MoSbF6 (space group R-3); r2SCANh; calculated bandgap 3.26 eV
Gd₂C (digadolinium carbide) (space group R3̄m, no. 166), uniaxial strain ε = -1% along [0001]; DFT (PBEsol); unit cell dimension a 3.593 angstrom; unit-cell parameter c 18.10 angstrom; mass per unit volume 8.035 g/cm^3; mean nearest-neighbor separation 2.468 angstrom; smallest first-neighbour distance of carbon 2.468 angstrom; longest C bond length in the first coordination shell 2.468 angstrom
TiSrBaS₄ (space group P2₁/m, no. 11); HSE06 hybrid DFT; calculated smallest direct gap 3.242 eV
Cu₃CoTi₄ (space group I4mm, no. 107), (001) biaxial strain, ε = +1.6%; r2SCAN meta-GGA; relative change in the (001) interplanar spacing -2.026 %
Co₃Ta (space group Pmmn, no. 59); r2SCAN+SOC; DOS within ~0.2 eV of E_F 0.728 states/eV per atom; highest spin magnetic moment among all atomic sites 1.465 μB; highest atom-resolved orbital moment m_L in absolute value 0.068 μB
Sr2ZrNbO6 (space group I4/m); TM; DOS within ~0.2 eV of E_F 0.243 states/eV per atom
YInSe₂ (space group C2/c, no. 15); MACE-MPA-0 (machine-learned potential); minimum optical phonon frequency ω_min at the Γ point (imaginary modes negative) -30.52 cm-1
BaMnSb2O8 (space group C2/m); HSE06 hybrid DFT; highest spin magnetic moment among all atomic sites 2.932 μB
Mo₂Ta (space group Fd3̄m, no. 227), cell parameters taken from TaV₂; r2SCAN meta-GGA; mean nearest-neighbor separation 2.657 angstrom; average distance from the Mo site to its 6 nearest neighbors 2.513 angstrom
PdNiLa₄N₄ (space group Cmmm, no. 65), (001) biaxial strain, ε = +3.6%; r2SCAN meta-GGA; total energy per atom referenced to zero strain 30.30 meV/atom; avg. in-plane stress (+ = tension) 7.305 GPa
InAlGa₂Mn₂ (space group Cm, no. 8); HSE06 hybrid DFT (remark: doubtful: it includes the strain energy of another functional's geometry); ΔH_f 0.16 eV per atom
AlGaV2O8 (space group P-1); M05-2X; calculated smallest direct gap 6.716 eV
PbNiY (space group P6₃/mmc, no. 194); HSE12s+SOC; volume per atom 21.1 Å^3/atom
Al₇Cd₂Y₃ (space group R3̄m, no. 166); PET-MAD-S 1.6 (machine-learned potential); shear modulus (VRH average) 33.71 GPa; aggregate Young's modulus Y (VRH) 87.77 GPa; single-crystal elastic constant C11 120.8 GPa; single-crystal elastic constant C12 45.45 GPa; single-crystal elastic constant C13 50.67 GPa; single-crystal elastic constant C33 130.3 GPa
BaVO3 (space group Pm-3m), +3% uniaxial strain along [111]; DFT (PBEsol) (remark: doubtful); magnetic moment 0.06 μB per atom
Sc₄O₃ (space group I4/mmm, no. 139), cell parameters taken from Y₄O₃; r2SCAN meta-GGA; mean nearest-neighbor separation 2.376 angstrom; average distance from the Sc site to its first coordination shell 2.415 angstrom
In₄Se₃ (tetraindium triselenide) (space group Pnnm, no. 58), strained +3.6% in shear between [010] and [001]; PET-MAD-S 1.6 (machine-learned potential); total energy per atom referenced to zero strain 2.676 meV/atom; shear stress τ 0.837 GPa
MoFe7 (space group P-6m2); r2SCAN meta-GGA (remark: doubtful: it relaxed to a cell whose proportions differ from the given one's by over 8%; without LO-TO splitting); highest Γ-point phonon frequency 313 cm-1
Ga2AlPAs2 (space group Imm2); r2SCAN meta-GGA; unit cell dimension a 3.961 angstrom; cell parameter along the b axis 11.88 angstrom; unit-cell parameter c 5.598 angstrom; mass per unit volume 4.378 g/cm^3; mean nearest-neighbor separation 2.398 angstrom
SeO₃ (selenium trioxide) (space group Cmcm, no. 63), P = 2 GPa; r2SCAN+D3(BJ); volume per atom 16.5 Å^3/atom; vs expt.: SeO3 (P-421c) at ambient pressure: volume 15.32 Å³/atom (diffraction)
Ni2W2S3Se5 (space group P3m1), on the lattice of Sn2W2S3Se5; r2SCAN+rVV10; mean nearest-neighbor separation 2.439 angstrom; average distance from the Ni site to its 6 nearest neighbors 2.378 angstrom
hexagonal strontium nickelate, uniaxial strain ε = +1.5% along [11̄00]; r2SCAN+rVV10; total energy per atom referenced to zero strain 1.415 meV/atom; uniaxial tensile stress (negative in compression) 2.566 GPa
C₄H₁₀N₂O₂ (space group Pnma, no. 62); r2SCAN+D3(BJ); CBM effective mass 2.16 m_e
TlKI₂ (space group R3̄m, no. 166); DFT (PBEsol); hole effective mass m_h* harmonically averaged over directions 1.038 m_e